Computed values

WRu₃Al₂, (110) slab, ~8 Å slab cut parallel to {110} of the cubic parent structure, with Cu occupying the outermost Al sites by r2SCAN => density of states within about 0.2 eV of the Fermi energy 0.799 states/eV per atom
RbAg₂Cl₃(010) surface (Immm), 8.2 Å slab by PBEsol => electron affinity χ 3.48 eV
AgCu (R-3m), (11-20) surface, 4.1 Å film by r2SCAN => surface energy 1.24 J/m^2
stishovite (SiO₂) (P4₂/mnm), Re_Si, site fraction 1/16 by r2SCAN+D3(BJ) => substitution energy E_sub 6.67 eV
CuF₃ (P6₃22), neutral V_Cu, Cu-rich limit, 24-atom supercell by r2SCAN (remark: doubtful) => E_f 6.09 eV
IrRh₂Co₃Ni₂ (C2/m) by r2SCAN => formation enthalpy 0.02 eV per atom
BaTiNiAs₂, (100) slab, roughly 12 Å in thickness, outermost Ti sites occupied by Zr by r2SCAN => density of states within about 0.2 eV of the Fermi energy 0.272 states/eV per atom, spin polarization ratio near the Fermi energy 1.17 %, maximum spin magnetic moment on a single atom 0.380 μB
theta-Al2Cu (I4/mcm), (101) surface, 3.8 Å film by PBEsol => surface energy 1.34 J/m^2
Pd₅Ni (C2/m) by PBEsol => bulk modulus K 204 GPa
SiGeC₂ (Cm) by BEEF-vdW (remark: doubtful: it includes the strain energy of another functional's geometry) => enthalpy of mixing ΔH_mix from the P63mc end members SiC and GeC 9.344 meV atom⁻¹
Y₆MoO₁₂ (R3̄), S_O (next to 4 Y), site fraction 1/36 by r2SCAN => lattice parameter a 9.820 Å, c-axis length 9.347 Å, average distance from the dopant site to its 4 nearest neighbors 2.558 Å, volume change per atom 2.082 %
ZrS₃, Cl_S (3-fold site) in a sheet, 4.17% Cl doping by r2SCAN => distance between the outermost atomic planes 5.952 Å, mean shortest interatomic distance from the doping site 2.616 Å, relative variation of the area per atom -0.692 %
Ti₄CSb₂(001) surface (I4/mmm), 14.0 Å slab by HSE06 (remark: doubtful: it includes the strain energy of another functional's geometry) => surface energy 0.67 J/m^2
PtNiO₂, (112̄0) slab, around 7 Å in thickness, indices relative to the ordered structure's axes, outermost Ni exchanged for Co by HSE06 => calculated band-gap energy 0.00 eV
Heusler Co₂FeSi, Ni_Co, site fraction 1/16 by r2SCAN => lattice parameter a 5.597 Å, average distance from the dopant site to its 8 nearest neighbors 2.418 Å, volume change per atom -0.128 %
ScTiSnN (P3̄m1) by HSEsol => density of states within about 0.4 eV of the Fermi energy 0.364 states/eV per atom
β-MoNi₄ by r2SCAN => lattice parameter a 5.672 Å, c-axis length 3.520 Å, crystal density 9.698 g/cc, nearest-neighbor distance averaged over all atoms 2.507 Å, average bond length from Mo to its 12 closest atoms 2.524 Å; vs observed: a = 5.72, c = 3.564 Å
Ba₃CoTa₂O₉ (P3̄m1) by rev-vdW-DF2+U => maximum spin magnetic moment on a single atom 2.727 μB
Pt2Ag, (11-20) film, about 12 Å thick ({110} on the underlying cubic axes) by PBEsol => lattice parameter a 4.777 Å, cell length b 7.019 Å, nearest-neighbor distance averaged over all atoms 2.695 Å, distance between the outermost atomic planes 11.30 Å
Y6Rh5Pd (Cmmm) by PET-OMat-S (machine-learned potential) => bulk modulus K 103 GPa
UCuGa(101̄0) surface (P6₃/mmc), 15.8 Å slab by PBEsol+SOC => electron work function 4.63 eV
MgHg4Se5 (I-4m2), (100) surface, 4.3 Å film by N12-SX => calculated band-gap energy 1.99 eV
Lu₂BiO₂(101) surface (I4/mmm), 7.2 Å slab by HSE06 => calculated band-gap energy 0.00 eV; vs observed: bulk Lu2BiO2 (ThCr2Si2 type, I4/mmm): band gap 0 eV (a metal, no gap)
Au₆Sn₂BiSb₃ (Amm2) by PBEsol => bulk modulus K 90 GPa
FeCo₂PtNi₄ (P4mm), neutral V_Ni (next to 4 Co, 4 Ni and 4 Pt), 32-site supercell, all Δμ = 0 relative to the elemental phases by PET-OMat-S (machine-learned potential) => E_f 1.39 eV
MgHg₂ZnS₄ (R3m) by PBEsol (remark: without LO-TO splitting) => highest-frequency Γ mode without LO–TO splitting 363 1/cm
RbLiGeF₆(112̄0) surface (P312), 5.2 Å slab by HSE06 => calculated direct band gap 8.458 eV
MoReS₄, isolated sheet by r2SCAN => VBM depth below vacuum 4.92 eV
Nb₂Sn (I4/mmm) by r2SCAN+SOC => average volume per atom 19.1 Å³ per atom
RbKMoCl4Br2 (C2) by optPBE-vdW => density of states within about 0.4 eV of the Fermi energy 0.414 states/eV per atom, spin polarization ratio near the Fermi energy 99.68 %, maximum spin magnetic moment on a single atom 1.640 μB
Ta2O5 (Cmmm), Rh substituting for Ta, 1 in 12 by PBEsol+SOC => total magnetization of the cell 1.986 μB, maximum spin magnetic moment on a single atom 0.818 μB, max. abs. orbital moment on a single atom 0.010 μB
Sb₂SSe₂ (R3̄m) by r2SCAN+D4 => formation enthalpy -0.29 eV per atom